| Formula | Symmetry | System | lab value | Theory | Atomic volume [A^3/atom] |
|---|---|---|---|---|---|
| intermetallic HfTiAl<sub>2</sub> | #123 | - | - | r2SCAN | 17.4 |
| ScAl<sub>3</sub>N<sub>4</sub> (scandium aluminum nitride) | #38 | under 5 GPa | - | PBEsol | 11.1 |
| BeS (beryllium sulfide) | #136 | [001] axis strained uniaxially by +1% | - | PBEsol | 14.9 |
| W<sub>2</sub>Al<sub>2</sub>S<sub>7</sub>O | #44 | - | - | PET-OMAD-S (machine-learned potential) | 17.2 |
| intermetallic TaNb<sub>2</sub>Au<sub>6</sub>In<sub>3</sub> | #65 | - | - | HSE06 | 18.4 |
| Ag<sub>5</sub>InSb (silver indium antimonide) | #123 | - | - | PBEsol | 19.7 |
| Al<sub>3</sub>PAs<sub>2</sub> | #44 | (001) in-plane biaxial strain of -1.5% | - | GFN1-xTB (tight binding) | 21.2 |
| CsCl-type RuSi | #221 | [111] axis strained uniaxially by -3.6% | - | PET-OMAD-S (machine-learned potential) | 12.2 |
| FeCo2Pb | Fm-3m | - | - | LDA | 13.1 |
| Na2Li2TiO4 | C2/m | - | - | PET-OMat-S (machine-learned potential) | 11.2 |
| Ge<sub>2</sub>TeSe<sub>4</sub>S<sub>2</sub> | #5 | [010] axis strained uniaxially by -1% | - | LDA | 22.3 |
| CaCuSi<sub>3</sub> (calcium copper silicide) | #107 | - | - | WC | 16.8 |
| NaBiSn<sub>2</sub>O<sub>6</sub> (sodium bismuth tin oxide) | #146 | - | - | PBEsol | 13.0 |
| rutile SnO<sub>2</sub> | #136 | - | volume 11.92 Å³/atom (diffraction) | PBEsol+D3 | 12.0 |
| SiGe | #164 | - | - | PBEsol | 21.3 |
| Mg2Zn3S4Te | R3m | -0.75% biaxial strain in the (0001) plane | - | SevenNet-0 (machine-learned potential) | 22.9 |